Calculated properties

Formula  Symmetry  Case  experiment  Theory  Volume [Å³/atom]
FeCo2Ir5  Immm  -  -  DFT-r2SCAN  13.3
Cu5Fe3S6Cl2  I-43m  -  -  DFT-r2SCAN  18.3
Ba3SnI2  C2/m  -  -  r²SCAN+rVV10  45.8
CrTiSe2  P-3m1  -  -  DFT-r2SCAN  18.4
Ba2Ca5Ir3N8  P4mm  -  -  DFT-r2SCAN  17.7
Na14Bi5  C2/m  -  -  DFT-r2SCAN  28.7
NaAgHgO2  I4mm  -  -  r²SCAN+rVV10  15.2
CoSn-type RhPb  -  -  volume = 20.61 Å³/atom (diffraction)  DFT-PBE  21.6
Ti3Ni4Sb4  I-42m  -  -  DFT-r2SCAN  18.2
Ni2Se  R-3m  -  -  r²SCAN+rVV10  15.1
La2Bi2Th3O12  I4/mmm  no spin  -  r²SCAN+rVV10  15.8
Cs3P2Br9  R3m  -  -  r²SCAN+rVV10  32.7
YNiAl2Si  I4/mmm  -  -  DFT-PBE  16.7
LiBaP7  Ama2  -  -  DFT-r2SCAN  25.0
FeCoSn  P63/mmc  -  -  DFT-PBE  14.4
Dy2CoRuO6  P21/c  -  -  DFT-r2SCAN  11.3